formula, symmetry, case, theory, result, expt.
Ba2Rh2Zn, R-3m, +1.6% equibiaxial strain in (10-10), mBEEF, volume 34.4 Å³ per atom, -
Zr3Ru3Ge2Si, P-62m, -, MACE-MPA-0 (machine-learned potential), formation energy -0.87 eV per atom, -
Gd2Ag2In, P4/mbm, -, PET-OMat-S (machine-learned potential), formation energy -0.38 eV per atom, -
LiCrO2, C2/m, -, GGA-PBEsol, volume 8.5 Å³ per atom, LiCrO2 (R-3m): volume = 8.76 Å³/atom (diffraction)
Al6Sb5As, Cm, -, PET-MAD-S 1.6 (machine-learned potential), formation energy -0.31 eV per atom, -
In2Al3P4Sb, Imm2, -, HSE, theoretical smallest direct gap 1.698 eV, -
CoNiO3, R-3, -, r²SCAN, net magnetic moment 0.20 μB per atom, -
Ti3N2O, C2/m, -, HSE12s, density of states within about 0.4 eV of the Fermi level 0.335 states/eV per atom, -
Sc2SeTe2, R3m, -, BEEF-vdW, hole mass (harmonic mean over directions) 0.286 m_e, -
SrAg2GeS2Se2, P1, "-3% biaxial strain parallel to (010), zero out-of-plane strain", GGA-PBEsol, "energy relative to the unstrained cell 15.79 meV/atom; mean in-plane stress, positive in tension -3.728 GPa", -
NbMnGaC, P-6m2, -, WC, density of states within about 0.2 eV of the Fermi level 0.654 states/eV per atom; spin polarisation near the Fermi level -1.34 %; largest spin moment on one atom 0.936 μB; magnetocrystalline anisotropy (positive for an easy axis) -0.025 meV/atom; magnetocrystalline anisotropy per volume (positive for an easy axis) -0.326 MJ/m³; orbital moment of the most magnetic element 0.014 μB, -
ZnS, P3m1, -, HSE, theoretical smallest direct gap 3.284 eV, "ZnS (sphalerite, F-43m): band gap = 3.6 eV"
PuTl3, Pm-3m, "+4.5% biaxial strain parallel to (111), zero out-of-plane strain", GGA-PBEsol, mean distance to the nearest neighbour 3.363 Å; shortest distance from Tl to its first shell of neighbours 3.363 Å; longest distance from Tl to its first shell of neighbours 3.462 Å, -
Na2TaBiO6, R3, -, SOGGA, mean electron effective mass 0.50 electron masses, -
PdAu4Ag3, I4/mmm, -1.2% biaxial strain in the (001) plane, v2-sregTM, theoretical band gap 0.00 eV, -
ZrVS3Se, Pm, -1.5% [010] uniaxial strain, HSE, largest spin moment on one atom 1.159 μB, -